- AACH (space group Pnma): r2SCAN+rVV10 shifted to the HSE06 gap n (E ∥ a, λ = 589 nm) 1.59, b-axis refractive index at 589 nm 1.50, nc(589 nm) 1.62
- Na3Sb3O6(AsO4)2 (space group P21/c): r2SCAN shifted to the HSE06 gap lowest photon energy with direct absorption coefficient α_dir ≥ 1 μm⁻¹ 4.26 eV, calculated absorption onset relative to the band gap 0.64 eV, lowest photon energy with direct absorption coefficient α_dir ≥ 10 μm⁻¹ 5.15 eV, absorption coefficient at 589 nm from direct transitions 0.00 per μm, ideal solar conversion efficiency of a 0.5 micron thick PV cell without phonon-assisted absorption 0.0 %
- Ta4SiB (space group P4/mcc): r²SCAN electronic density of states at the Fermi level N(EF) 0.34 per eV per atom
- CuRb3F6 (space group I4/m): HSE calculated VBM–CBM gap 4.31 eV
- Re3S4Br (space group P21/c): HSE calculated minimum vertical gap between the valence and conduction bands 2.50 eV, calculated band gap with SOC 2.40 eV, calculated lowest direct energy gap with spin–orbit effects 2.42 eV [experiment: Re3S4Br (phase not stated): optical gap = 1.7 eV (single crystal, probably indirect transition, p-type, in 0.5 M H2SO4, photocurrent action spectrum)]
- In2Mg5Sc (space group Amm2): r²SCAN R(450 nm) 66 %, R(550 nm) 66 %, R(633 nm) 69 %, R(650 nm) 70 %
- PtYCa (space group Pnma): r²SCAN N(EF) with SOC 0.82 per eV per atom, spin-orbit-corrected cohesive energy E_coh 4.67 eV/atom
- ordered Hf0.5Ti0.5As0.5P0.5 (space group P-6m2): r²SCAN calculated VBM–CBM gap 0.00 eV
- Cu2PdBa (space group R3m): r²SCAN abs. cross section per particle volume (small sphere in water, 400–700 nm) 23 μm²/μm³, abs. cross section per particle volume (small sphere in water, 700–1350 nm) 7.6 μm²/μm³
- MnVAsO6 (space group P-31c): r2SCAN+U second-order elastic constant C11 310 GPa, second-order elastic constant C12 157 GPa, second-order elastic constant C13 63.1 GPa, second-order elastic constant C33 157 GPa, second-order elastic constant C44 46.3 GPa, second-order elastic constant C15 6.6 GPa
- 3R-Ta2CS2 (space group R-3m): r2SCAN+rVV10 interband part of Im ε(ω) at a photon energy of 0.5 eV 56, interband part of Im ε(ω) at a photon energy of 0.75 eV 23, interband part of Im ε(ω) at a photon energy of 1 eV 6.5, interband part of Im ε(ω) at a photon energy of 1.25 eV 3.1, interband part of Im ε(ω) at a photon energy of 1.5 eV 2.5, interband part of Im ε(ω) at a photon energy of 2 eV 2.6
- Cm2Ta2O7Cl2 (space group C2/m): r²SCAN average electron effective mass 3.00 m_e
- AuRh2Ti (space group P4/mmm): r²SCAN plasma frequency 4.07 eV, √⟨v_F²⟩ 3.83 ×10⁵ m/s, figure of merit ρ0λ 12.6 ×10⁻¹⁶ Ω m², smallest principal plasma frequency 3.68 eV, largest principal value of ωp 4.26 eV, ρ0λ along the best axis 11.3 ×10⁻¹⁶ Ω m²
- CdNa2TeS (space group P3m1): r2SCAN+rVV10 E_form -1.00 eV/atom
- NpCs4F10 (space group I4/m): r²SCAN VB1–VB2 splitting in the spin channel of the VBM 0.01 eV
- RuMg5 (space group C2/m): r²SCAN electric field gradient (EFG) Vzz at ruthenium nuclei -4.47 ×10²¹ V/m², quadrupole asymmetry parameter for ruthenium 0.92, magnitude of the Ru quadrupole coupling constant 49.7 MHz, maximum ruthenium nuclear quadrupole resonance (NQR) frequency 13.3 MHz
- Gd2ZnTiO6 (space group P21/c): r²SCAN magnitude of the Zn quadrupole coupling constant 3.59 MHz, maximum zinc nuclear quadrupole resonance (NQR) frequency 0.962 MHz, electric field gradient (EFG) Vzz at titanium nuclei 1.29 ×10²¹ V/m², quadrupole asymmetry parameter for titanium 0.84, magnitude of the Ti quadrupole coupling constant 7.68 MHz, maximum titanium nuclear quadrupole resonance (NQR) frequency 1.52 MHz
- LaWN3 (space group P4/mbm): r²SCAN calculated band gap with SOC 0.00 eV [experiment: LaWN3 (R3c): band gap = 1.2 eV (powder)]
- Cu2Pd (space group C2/m): r²SCAN (ρλ)_max (worst transport axis) 11.5 ×10⁻¹⁶ Ω m²
- Cr2AgCs3O8 (space group P-3m1): r²SCAN electron density-of-states effective mass 11 m_e, effective density of states in the conduction band at 300 K 9.3e+20 cm^-3, splitting between the lowest and second-lowest conduction bands 0.02 eV, hole effective mass mp* 17 m_e, valence-band density-of-states effective mass 24 m_e, NV (300 K) 3e+21 cm^-3
- AlAgScY (space group F-43m): r²SCAN (remark: metallic, and in good metals electrons carry most of the heat) Pugh's ratio B/G 2.14, longitudinal speed of sound 4.95 km/s, transverse acoustic velocity 2.65 km/s, Debye-averaged speed of sound 2.96 km/s, Debye temp. 315 K, lower limit of lattice thermal conductivity 0.73 W/(m K)
- Al4Au3MgCa2 (space group P-4m2): r²SCAN N(EF) with SOC 0.46 per eV per atom
- Pd3Sr2O8 (space group C2/m): r²SCAN average Bader volume per Sr atom 17.7 Å3, average Bader volume per Pd atom 11.4 Å3, average Bader volume per O atom 13.7 Å3
- W2Mn2LaSr3O12 (space group P1): r2SCAN+U G 61.5 GPa, elastic modulus 161 GPa, Poisson ratio 0.31, ρ_calc 6.82 g/cm³, B 141 GPa, Ranganathan–Ostoja-Starzewski anisotropy index 0.15
- IrTaTi2 (space group P42/mmc): r²SCAN magnitude of the Ta quadrupole coupling constant 1826 MHz, maximum tantalum nuclear quadrupole resonance (NQR) frequency 391 MHz
- GaCu2IrSc4 (space group R-3m): r²SCAN average Bader volume per Sc atom 11.1 Å3, average Bader volume per Ir atom 29.3 Å3, average Bader volume per Cu atom 20.0 Å3, average Bader volume per Ga atom 24.9 Å3
- NdNaCs2I6 (space group Fm-3m): r2SCAN+rVV10 shifted to the HSE06 gap (remark: 4f levels left out) static refractive index n(0) 1.89, high-frequency dielectric constant 3.58, optical constant n at 589 nm 1.96, Vd 18, lowest photon energy with direct absorption coefficient α_dir ≥ 1 μm⁻¹ 4.19 eV, calculated absorption onset relative to the band gap 0.16 eV
- Ga3WTi4 (space group I4/mmm): r²SCAN electric field gradient (EFG) Vzz at titanium nuclei -3.79 ×10²¹ V/m², quadrupole asymmetry parameter for titanium 0.64, magnitude of the Ti quadrupole coupling constant 22.6 MHz, maximum titanium nuclear quadrupole resonance (NQR) frequency 4.64 MHz, electric field gradient (EFG) Vzz at tungsten nuclei 2.14 ×10²¹ V/m², quadrupole asymmetry parameter for tungsten 0.00
- Bi3B5O12 (space group Pnma): HSE calculated minimum vertical gap between the valence and conduction bands 4.90 eV, calculated band gap with SOC 4.26 eV, calculated lowest direct energy gap with spin–orbit effects 4.39 eV
- Bi4PdNi2 (space group C2/m): r²SCAN interband part of Im ε(ω) at a photon energy of 3 eV 14, interband part of Im ε(ω) at a photon energy of 5 eV 5.7
- TaSbO4 (space group Pc): r²SCAN average Bader volume per Ta atom 9.5 Å3, average Bader volume per Sb atom 16.6 Å3, average Bader volume per O atom 13.9 Å3
- K2NaH2IO6·4H2O (space group P-1): r2SCAN+rVV10 energy separation between the two highest valence bands 0.00 eV